DFT results

monoclinic Ga2O (digallium monoxide) in No. 7; r2SCAN; mean atomic volume: 15.8 A^3/atom
monoclinic Cu4ZnS3 in No. 5; AFQMC on cohesion (with the RPA's size correction); E_coh (AFQMC): 3.47 eV per atom; relative correlation contribution to the cohesive energy: 52 %
Ag2MgSiS4 in I-42m; r2SCAN; net spin moment: 0.00 Bohr magnetons per atom
Ruddlesden-Popper Sr2MnO4; r2SCAN+U; mean atomic volume: 12.8 A^3/atom [expt.: volume 12.80 Å³/atom (diffraction)]
orthorhombic AlTiTaN4 in No. 74; r2SCAN; net spin moment: 0.00 Bohr magnetons per atom
monoclinic MgSc2S4 (magnesium scandium sulfide) in No. 8; r2SCAN; mean atomic volume: 19.1 A^3/atom [expt.: MgSc2S4 (Fd-3m): volume 21.43 Å³/atom (diffraction)]
rhombohedral Mn3PdF8 in No. 148; HSE06; net spin moment: 1.08 Bohr magnetons per atom
Nb3N4 in C2/m; r2SCAN; E_form: -1.15 eV per atom